{"formula": "rock salt calcium telluride", "sg": "Fm-3m", "xc": "RPBE", "compression modulus [GPa]": 34, "experiment": "bulk modulus = 42 GPa (rock-salt)"}
{"formula": "alpha-tin selenide", "xc": "DFT (r2SCAN)", "calculated min. direct gap [eV]": 1.33, "experiment": "smallest direct gap = 1.07 eV (orthorhombic (GeS-type, Pnma), single crystal, 20 K, photoreflectance)"}
{"formula": "zinc blende copper(I) bromide", "xc": "rVV10", "compression modulus [GPa]": 46, "experiment": "bulk modulus = 38.7 GPa"}
{"formula": "orthorhombic barium iodide", "xc": "HSE06+D3", "calculated min. direct gap [eV]": 4.10}
{"formula": "cobalt(II) bromide (CoBr2)", "sg": "P-3m1", "xc": "rev-vdW-DF2, Reuss's bound, as under hydrostatic pressure", "compression modulus [GPa]": 22, "experiment": "bulk modulus = 24.9 GPa"}
{"formula": "cobalt triantimonide (CoSb3)", "sg": "Im-3", "xc": "r2SCANh", "average volume per atom [Å³/atom]": 23.0, "experiment": "volume = 23.69 Å³/atom (diffraction)"}
{"formula": "GdAg2", "sg": "I4/mmm", "xc": "hybrid DFT (HSE06)", "unit-cell parameter a [Å]": 3.780, "c-axis lattice parameter [Å]": 9.339, "experiment": "a = 3.728, c = 9.296 Å (MoSi2 type, X-ray diffraction)"}
{"formula": "2H-tungsten diselenide", "sg": "P6_3/mmc", "xc": "PET-MAD, harmonic, on a structure that the potential relaxed and DFT didn't", "remark": "without LO-TO splitting", "highest Γ-point phonon frequency [cm-1]": 312, "experiment": "highest zone-centre phonon = 310 cm⁻¹ (resonant Raman scattering)"}
{"formula": "CsCu2I3", "sg": "Cmcm", "xc": "PBE0", "calculated band gap E_g [eV]": 4.16}
{"formula": "PbTaSe2", "sg": "P-6m2", "xc": "DFT (r2SCAN)", "unit-cell parameter a [Å]": 3.469, "c-axis lattice parameter [Å]": 9.409, "experiment": "a = 3.447, c = 9.353 Å (295 K, powder X-ray diffraction)"}
{"formula": "B2 TiCo", "xc": "RPBE", "compression modulus [GPa]": 154, "experiment": "bulk modulus = 154 GPa"}
{"formula": "cubic Laves phase LaIr2", "xc": "DFT (r2SCAN)", "E_form [eV atom⁻¹]": -0.78}